DFT results

Task: estimate the PBEsol result for ordered Ba0.5Sr0.5HfO3 [P4/mmm, No. 123] (-0.8% uniaxial strain parallel to [100]).
Answer: theoretical smallest direct gap 3.786 eV

Task: estimate the r²SCAN result for RuZrSr2O6 [P4/mbm, No. 127].
Answer: average DOS within approximately ±0.4 eV of the Fermi level 0.356 states/eV per atom

Q: What does PBE+D3(BJ) give for GaCuO2 [Cmmm, No. 65] (input structure: orthorhombic Cmmm, polymorph 1)?
A: The volume is 12.7 Å3/atom.
Experiment gives GaCuO2 (R-3m) a volume of 11.32 Å³/atom (diffraction).

Task: estimate the PBE result for ZnCdNiO3 [Imm2, No. 44].
Answer: volume 13.5 Å3/atom

Task: estimate the rev-vdW-DF2 result for 1T-CrS2.
Answer: lattice parameter along the a axis 3.307 Å, unit-cell parameter c 5.306 Å, mass density 3.837 g/cc, mean nearest-neighbor separation 2.339 Å, minimum first-shell coordination distance d_min of Cr 2.339 Å and longest Cr–neighbour distance in the first coordination sphere 2.339 Å

Task: estimate the LDA result for NaPO3 [R3m, No. 160] (at the lattice parameters of AgPO3).
Answer: hole effective mass m_h* harmonically averaged over directions 2.056 m_0

Q: What does PBEsol give for ordered In0.4Ga0.6Sb [R3m, No. 160]?
A: The mass density is 5.611 g/cc, the mean nearest-neighbor separation is 2.692 Å, the lattice parameter along the a axis is 4.441 Å, the unit-cell parameter c is 54.47 Å and the average of the 4 shortest interatomic distances from the Sb site is 2.722 Å.

Q: What does LDA give for Ti2Hf [C2/m, No. 12] (+1.2% uniaxial strain parallel to [001])?
A: The average DOS within approximately ±0.2 eV of the Fermi level is 1.159 states/eV per atom.

Q: What does PET-OMAD-S+D3(BJ) (machine-learned potential) give for α-NaS [P-62m, No. 189] (+1.6% (0001) biaxial strain)?
A: The ΔE vs. the undeformed cell is 2.417 meV atom⁻¹ and the mean in-plane normal stress in the tension-positive convention is 1.109 GPa.

Task: estimate the PBEsol result for AlCu2Ag2 [I4mm, No. 107] (-2.4% (001) biaxial strain).
Answer: strain along the (001) plane normal 4.484 %

Q: What does PBE give for ordered In0.5Al0.5As0.5Sb0.5 [Pmm2, No. 25]?
A: The volume is 29.7 Å3/atom.

Q: What does SevenNet-l3i5 (machine-learned potential) give for TiSiO4 [P2, No. 3] (remark: without LO-TO splitting)?
A: The ω_max(Γ) is 1104 cm^-1.

Task: estimate the r²SCAN result for a sheet of Al5InTe3Se3 (+1% biaxial strain in its plane).
Answer: hole effective mass m_h* harmonically averaged over directions 2.208 m_0, ΔE vs. the undeformed cell 1.750 meV atom⁻¹ and average in-plane stress σ_2D (+ tensile, − compressive) 0.824 N/m

Q: What does r²SCAN give for a 2D sheet of ordered Hf0.5Zr0.5SnTe4 (in-plane strain: -0.75%, biaxial)?
A: The theoretical E_gap is 0.00 eV.

Q: What does PBEsol give for GaInO3 [R-3, No. 148] (-0.8% (0001) biaxial strain)?
A: The lattice parameter along the a axis is 5.200 Å, the unit-cell parameter c is 14.22 Å, the mass density is 6.958 g/cc, the mean nearest-neighbor separation is 1.980 Å, the minimum first-shell coordination distance d_min of O is 1.950 Å and the longest O–neighbour distance in the first coordination sphere is 2.273 Å.

Q: What does HSE06 give for a 2D sheet of ordered ZrNCl0.75Br0.25 (remark: doubtful)?
A: The ionization energy is 7.14 eV.